Computed values

Q: What does DFT (PBEsol) give for SrAl2Si2 in P-3m1 (+2% uniaxial strain along [0001], other dimensions held)?
A: The lowest optical phonon at the zone centre (negative if imaginary) is 104.8 cm⁻¹.

Task: estimate the PET-OMat-S (machine-learned potential) result for monoclinic Sc2TaNbO8 in P2, #3 (+4.5% shear strain between [010] and [100]).
Answer: energy relative to the unstrained cell 4.569 meV/atom and shear stress 2.745 GPa

Q: What does CHGNet 0.3.0 (machine-learned potential) give for HfZrO4 in P21/c (+3% biaxial strain in the (001) plane, other dimensions held)?
A: The energy relative to the unstrained cell is 31.98 meV/atom and the mean in-plane stress, positive in tension is 12.42 GPa.

Task: estimate the MACE-MPA-0 (machine-learned potential) result for rhombohedral Hf2Zr2NbO10 in R-3m, #166.
Answer: lowest optical phonon at the zone centre (negative if imaginary) 69.42 cm⁻¹

Task: estimate the r2SCAN meta-GGA result for PbSe in Fm-3m (on the lattice of SnSe).
Answer: calculated band gap 0.38 eV
When unstrained PbSe (Fm-3m) is measured, the band gap is 0.27 eV (approximate).

Q: What does GW (G0W0@PBE) give for tetragonal LuTaO4 in P-4m2, #115 (remark: doubtful)?
A: The calculated smallest direct gap is 2.734 eV.

Q: What does TPSS give for CsW3Cl9 in P-3 (+1.6% biaxial strain in the (0001) plane) (remark: doubtful: the average over energy may be far from the value at the Fermi level itself, and can even change the other way)?
A: The density of states within about 0.4 eV of the Fermi level is 0.399 states/eV per atom.

Q: What does PET-MAD-S 1.6 (machine-learned potential) give for rhombohedral SrSc2SnO6 in R32, #155 (at 8 GPa)?
A: The volume is 12.2 Å³/atom.

Task: estimate the DFT-LDA result for L12 Fe3Au.
Answer: elastic constant C44 132.1 GPa, largest spin moment on one atom 2.367 μB, Poisson's ratio (Hill average) 0.286, longitudinal speed of sound in a polycrystal 4.773 km/s, transverse speed of sound in a polycrystal 2.611 km/s and elastic Debye temperature 375.9 K

Q: What does DFT (PBEsol) give for orthorhombic MoW2Se9 in Cmmm, #65?
A: The lowest optical phonon at the zone centre (negative if imaginary) is -98.14 cm⁻¹.

Task: estimate the LAK result for cubic AlIn3N4 in Pm-3m, #221.
Answer: calculated smallest direct gap 2.328 eV

Task: estimate the SevenNet-l3i5 (machine-learned potential) result for trigonal ZrMoN2 in P-3m1, #164.
Answer: energy of formation -0.81 eV/atom

Q: What does DFT (PBEsol) give for TaScS2 in P-6m2?
A: The volume is 19.3 Å³/atom.

Q: What does r2SCAN meta-GGA give for W2GeSi3 in Cmmm (-3% uniaxial strain along [100])?
A: The density of states within about 0.4 eV of the Fermi level is 0.140 states/eV per atom, the energy relative to the unstrained cell is 15.34 meV/atom and the uniaxial stress, positive in tension is -12.19 GPa.

Task: estimate the DFT (PBE) result for Nb6Fe7 μ phase.
Answer: net moment 0.64 μB/atom

Task: estimate the DFT (PBE) result for tetragonal Pb2ZrTiO6 in P4mm, #99.
Answer: lowest optical phonon at the zone centre (negative if imaginary) 46.06 cm⁻¹, mean electronic relative permittivity 6.168, long-wavelength refractive index (mean over directions) 2.484 and birefringence (extraordinary less ordinary index) -0.081
In experiments on PbZr0.5Ti0.5O3 (alloy, P4mm), the refractive index is 2.54 (film, ellipsometry at 633 nm). In experiments on PbZr0.5Ti0.5O3 (perovskite, P4mm), the electronic permittivity is 5.64 (film, spectroscopic ellipsometry).

Task: estimate the DFT (PBE) result for BaSnO3 in P4/mmm (on the lattice of SrSnO3).
Answer: mean distance to the nearest neighbour 2.211 Å and mean distance from the Ba site to its 8 nearest neighbours 2.893 Å

Q: What does DFT-LDA give for B1 CrN (remark: not the ground state)?
A: The elastic constant C11 is 615.3 GPa, the elastic constant C12 is 179.4 GPa, the elastic constant C44 is 69.66 GPa, the Poisson's ratio (Hill average) is 0.345, the longitudinal speed of sound in a polycrystal is 8.335 km/s and the transverse speed of sound in a polycrystal is 4.055 km/s.
In the lab, CrN (Fm-3m) shows a C11 of 540 GPa (film, X-ray diffraction strain analysis of a polycrystalline coating) and a Poisson's ratio of 0.22 (film).

Q: What does Stillinger-Weber (force field) give for trigonal CdHgSeTe in P3m1, #156?
A: The bulk modulus is 47 GPa.

Q: What does DFT (PBE) give for cubic BaSrYTaO6 in F-43m, #216?
A: The energy of formation is -3.16 eV/atom.

Q: What does PET-OMat-S+D3(BJ) (machine-learned potential) give for Al2NP in R3m?
A: The bulk modulus is 117 GPa.

Task: estimate the r2SCAN meta-GGA result for trigonal TiMoN2 in P-3m1, #164 (on the lattice of ZrMoN2) (remark: doubtful).
Answer: density of states within about 0.2 eV of the Fermi level 0.307 states/eV per atom

Q: What does DFT (PBEsol) give for Sn2SiGeO8 in P1 (-0.8% biaxial strain in the (010) plane)?
A: The energy relative to the unstrained cell is 0.308 meV/atom and the mean in-plane stress, positive in tension is -0.333 GPa.

Task: estimate the PET-OMat-S (machine-learned potential) result for orthorhombic HfZrTi2Si8 in Amm2, #38.
Answer: bulk modulus 126 GPa